Computed values

We ran LDA+SOC on Fr2PIBr4 (space group I4mm) and found that its mean atomic volume is 37.3 Å³/atom.

We ran r²SCAN on Br$_6$MgMo (space group R-3) (remark: without LO-TO splitting) and found that its top zone-centre optical mode is 236 cm-1.

When kesterite copper zinc tin selenide is calculated with r²SCAN, the a-axis length is 5.699 angstrom, the lattice constant c is 11.38 angstrom, the ρ$_{calc}$ is 5.634 g/cm3, the mean NN distance is 2.440 angstrom, the smallest first-neighbour distance of selenium is 2.411 angstrom and the longest center-to-vertex distance in the Se coordination polyhedron is 2.584 angstrom. Measurements on it find a = 5.68, c = 11.36 Å and a density of 5.689 g/cm³ (tetragonal).

When CsFH$_2$Sr (space group P4/mmm) is calculated with r²SCAN (remark: doubtful), the m$_h$* (harmonic average over directions) is 0.775 m_0.

When Al$_6$TaTi$_4$W (space group C2/m) is calculated with PBEsol, the mean atomic volume is 15.7 Å³/atom.

We ran HSE06 on AgCaCdLa (space group P4mm) and found that its K$_0$ is 37 GPa.

We ran LAK on N$_2$ScZr (space group P4/mmm) (-1.5% uniaxial strain along [110]) and found that its density of states within about 0.2 eV of the Fermi energy is 0.216 states/eV per atom, its mean magnitude of the group velocity on the Fermi surface is 8.894 10⁵ m/s, its elastic strain energy is 4.873 meV/atom and its uniaxial stress (tension positive) is -7.098 GPa.

When H$_4$TeY$_2$ (space group R-3m) is calculated with vdW-DF-cx (remark: doubtful), the CBM effective mass is 0.59 m_0.

We ran PBEsol on AlGaScZn$_2$ (space group Imm2) (on the lattice of LaZn2GaAl) and found that its density of states within about 0.2 eV of the Fermi energy is 0.312 states/eV per atom.

We ran OFR2 on Ca$_2$CuSi (space group Amm2) and found that its mean atomic volume is 23.6 Å³/atom.

We ran r2SCAN+D3(BJ) on Pt$_3$S$_3$Se$_2$Te (space group P3m1) and found that its min. optical phonon freq. at Γ (imag. as negative) is 29.07 cm-1.

When Hf3ZrN2 (space group Amm2) is calculated with HISS, the mean atomic volume is 15.4 Å³/atom.